{"compound": "Zr8LiPdAg2", "space_group": "I4/mmm", "system": "+4.5% shear strain between [100] and [001]", "method": "PET-OMat-S (machine-learned potential)", "remark": "without LO-TO splitting", "highest optical phonon frequency at Γ [1/cm]": 395}
{"compound": "In2GaTe3", "space_group": "P-3m1", "system": "-1% biaxial strain in the (0001) plane", "method": "HSE06", "DOS within ~0.2 eV of E_F [states/eV per atom]": 0.407}
{"compound": "GaBAsSb", "space_group": "P3m1", "method": "PET-MAD-S 1.6 (machine-learned potential)", "lowest zone-center optical phonon frequency (negative if imaginary) [1/cm]": 35.02}
{"compound": "hexagonal LaPdP", "space_group": "P6₃/mmc", "method": "PBEsol+SOC", "DOS within ~0.2 eV of E_F [states/eV per atom]": 0.356}
{"compound": "monoclinic ordered In₀.₇₅Al₀.₂₅Bi", "space_group": "Pm", "method": "HSE06", "average volume per atom [Å3/atom]": 36.7}
{"compound": "tetragonal Ba₂RuRhPb₂", "space_group": "P4̄m2", "method": "PBEsol", "ρ [g/cm³]": 8.627, "average nearest-neighbour interatomic distance [angstrom]": 2.937, "lattice constant a [angstrom]": 4.687, "lattice parameter c [angstrom]": 7.825, "average Pb-site bond length (4 nearest neighbors) [angstrom]": 2.739}
{"compound": "hexagonal sodium hexafluorozirconate", "space_group": "P6̄2m", "method": "r2SCAN+D3(BJ)-ATM", "lowest zone-center optical phonon frequency (negative if imaginary) [1/cm]": 63.91, "mean high-frequency relative permittivity": 2.341, "isotropically averaged refractive index n(λ → ∞)": 1.530, "birefringence (n_e − n_o)": 0.049}
{"compound": "rhombohedral PbSi₈C", "space_group": "R3m", "method": "r²SCAN", "remark": "without LO-TO splitting", "highest optical phonon frequency at Γ [1/cm]": 731}
{"compound": "pseudowollastonite-type strontium metasilicate", "system": "-1.6% biaxial strain in the (100) plane", "method": "HSE06", "lattice constant a [angstrom]": 12.50, "b-axis length [angstrom]": 7.053, "lattice parameter c [angstrom]": 10.72, "ρ [g/cm³]": 3.703, "average nearest-neighbour interatomic distance [angstrom]": 1.771, "shortest O–neighbor distance in the first coordination shell [angstrom]": 1.584, "lab value": "SrSiO3 (C2/c): a = 12.305, b = 7.129, c = 10.861 Å (single crystal, single-crystal diffraction, on the paper's own axes); unstrained SrSiO3 (monoclinic, C2/c): density = 3.65 g/cm³"}
{"compound": "monoclinic ordered NbAs₀.₅P₀.₅", "space_group": "Cm", "method": "LDA", "enthalpy of formation [eV per atom]": -0.94}
{"compound": "rhombohedral Ag₂PbCdCl₆", "space_group": "R3", "method": "HSE06", "lattice constant a [angstrom]": 6.997, "lattice parameter c [angstrom]": 18.81, "ρ [g/cm³]": 4.673, "average nearest-neighbour interatomic distance [angstrom]": 2.676}
{"compound": "tetragonal ordered Zr₀.₅Ti₀.₅NiGe₂", "space_group": "P4mm", "system": "at 20 GPa", "method": "r2SCAN+rVV10", "DOS within ~0.2 eV of E_F [states/eV per atom]": 0.603}
{"compound": "Au2BrI", "space_group": "P-421m", "system": "+0.5% uniaxial strain along [110]", "method": "rVV10", "calculated energy band gap [eV]": 1.29}
{"compound": "cubic Na₂Rh", "space_group": "Fm3̄m", "system": "at 4 GPa", "method": "r²SCAN", "remark": "doubtful; without LO-TO splitting", "highest optical phonon frequency at Γ [1/cm]": 202}
{"compound": "tetragonal BeAg₂TiS₄", "space_group": "I4̄2m", "method": "PBEsol", "c13 [GPa]": 67.14, "c33 [GPa]": 93.41, "c44 [GPa]": 12.38, "Hill-averaged Poisson ratio": 0.412, "speed of sound (longitudinal, polycrystalline) [km s⁻¹]": 4.741, "transverse elastic wave velocity in the polycrystal [km s⁻¹]": 1.830}
{"compound": "trigonal TiSi₂C₃", "space_group": "P3m1", "system": "-0.5% biaxial strain in the (10-10) plane", "method": "PBEsol", "remark": "without LO-TO splitting", "highest optical phonon frequency at Γ [1/cm]": 826}
{"compound": "Mg2Pb3S3Se2", "space_group": "R-3m", "method": "HISS", "average volume per atom [Å3/atom]": 23.9}
{"compound": "monoclinic SnSi₅P₆", "space_group": "Cm", "method": "r²SCAN", "hole conductivity effective mass (directional harmonic mean) [m₀]": 0.395}
{"compound": "VPd3", "space_group": "Pm-3m", "method": "MEAM (force field)", "remark": "not the ground state; without LO-TO splitting", "highest optical phonon frequency at Γ [1/cm]": 256}
{"compound": "BaSrICl3", "space_group": "R3m", "method": "r²SCAN", "total (electronic + ionic) dielectric constant": 6.8}
{"compound": "tetragonal ordered Zr₀.₅Ti₀.₅PtSi", "space_group": "P4̄m2", "method": "PBEsol", "hole conductivity effective mass (directional harmonic mean) [m₀]": 0.609, "G_VRH [GPa]": 70.48, "modulus of elasticity (Hill average) [GPa]": 186.2, "c11 [GPa]": 279.3, "c12 [GPa]": 101.7}
{"compound": "cubic Hf₂CuGa", "space_group": "Fm3̄m", "method": "PET-MAD-S 1.6 (machine-learned potential)", "G_VRH [GPa]": 16.35, "modulus of elasticity (Hill average) [GPa]": 46.93, "c11 [GPa]": 125.1, "c12 [GPa]": 119.8, "c44 [GPa]": 42.64, "Hill-averaged Poisson ratio": 0.436}
{"compound": "CuAgB2S4", "space_group": "I-4", "method": "HLE17", "calculated minimum direct energy gap [eV]": 3.152}
{"compound": "tetragonal AgTl₄AlSe₈", "space_group": "P4̄2m", "method": "r²SCAN", "lowest zone-center optical phonon frequency (negative if imaginary) [1/cm]": 24.75}